Calculated properties

Ba₃Zr₂S₇ (P4₂/mnm), geometry from r2SCAN plus rVV10 nonlocal correlation
functional: G0W0 from HSE06
calculated E_g^dir: 2.11 eV
observed: band gap 1.28 eV (single crystal, 295 K, photoluminescence peak)

Ru₂Ge₃ (P-4c2)
functional: B3LYP
calculated band gap E_g: 1.16 eV
observed: band gap 0.34 eV (high-temperature, thermal gap)